* trigonal K3BiAs6Se12 [P-3, no. 147], +1% uniaxial strain parallel to [1-100]: HSE06 calculated bandgap energy 2.12 eV
* hexagonal InN [P6_3/mmc, no. 194]: r2SCAN50 calculated bandgap energy 2.93 eV; vs measured: InN (phase not stated): band gap = 0.7 eV (typical value)
* monoclinic Al2InGa5As7Sb [Pm, no. 6]: HSEsol calculated bandgap energy 0.34 eV
* monoclinic Ba2Bi2O5 [P2_1/c, no. 14]: PBEsol0 calculated bandgap energy 3.56 eV
* monoclinic Pd6MnNiS8 [P2/m, no. 10], +0.5% uniaxial strain parallel to [100]: HSE06 calculated bandgap energy 0.00 eV
* tetragonal Ti2MnFeIr2Al2 [P-4m2, no. 115], in the unit cell of Hf2MnFeIr2Al2: HSE06 calculated bandgap energy 0.00 eV
* NaTaF6 [Fm-3m], +3% biaxial strain in the (111) plane: HSE06 calculated bandgap energy 8.58 eV
* monoclinic AgCd2GaSe4 [Cm, no. 8], biaxially strained by +2% in the (010) plane, cell otherwise fixed: r2SCANh calculated bandgap energy 0.54 eV; vs measured: unstrained AgCd2GaSe4 (Pmn21): band gap = 1.7 eV (293 K, optical absorption edge)